Ta3Sn (Pm-3n): calculated and measured properties

Volume: calculated: SevenNet-0 (machine-learned potential) 18.93 Å³/atom; r2SCAN+rVV10 18.36 Å³/atom; LDA 17.86 Å³/atom; vdW-DF3-opt1 18.3 Å³/atom; SG4 18.27 Å³/atom; HSE06 18.54 Å³/atom; r²SCAN 18.54 Å³/atom; SevenNet-l3i5 (machine-learned potential) 18.89 Å³/atom; HSEsol 18.13 Å³/atom; PBEsol 18.21 Å³/atom; WC 18.31 Å³/atom; MACE-MPA-0 (machine-learned potential) 18.59 Å³/atom; PBE 18.83 Å³/atom; vdW-DF-C09 18.37 Å³/atom | measured: 18.36 Å³/atom (diffraction)
Lattice constant a: calculated: PBEsol 5.263 Å; LDA 5.228 Å; r²SCAN 5.295 Å; PBE 5.321 Å | measured: 5.276 Å (A15); 5.277 Å (A15); 5.28 Å (A15, high state of order); 5.278 Å (beta-W type, polycrystal, X-ray diffraction)
Band gap: calculated: r2SCAN+rVV10 0.00 eV; PBEsol 0.00 eV; HSE03 0.00 eV; LDA 0.00 eV; M06-SX 0.00 eV; r²SCAN 0.00 eV; r2SCAN+D3(BJ)+SOC 0.00 eV; HSE12s 0.00 eV; mBEEF 0.00 eV; optB88-vdW 0.00 eV; MVS 0.00 eV; SCAN 0.00 eV; PBE 0.00 eV; HSE06 0.00 eV | measured: 0 eV (A15, a metal, no gap)
Superconducting temperature: calculated: PBEsol + SOC, by McMillan's formula 17 K; r²SCAN 20 K; r2SCAN, by Allen and Dynes formula 20 K; r2SCAN, by McMillan's formula 17 K; anisotropic Eliashberg theory in r2SCAN 19.6 K; PBEsol + SOC, by Allen and Dynes formula 20 K; isotropic Eliashberg theory in r2SCAN 20 K; PBEsol + SOC 21 K | measured: 8.35 K (high order)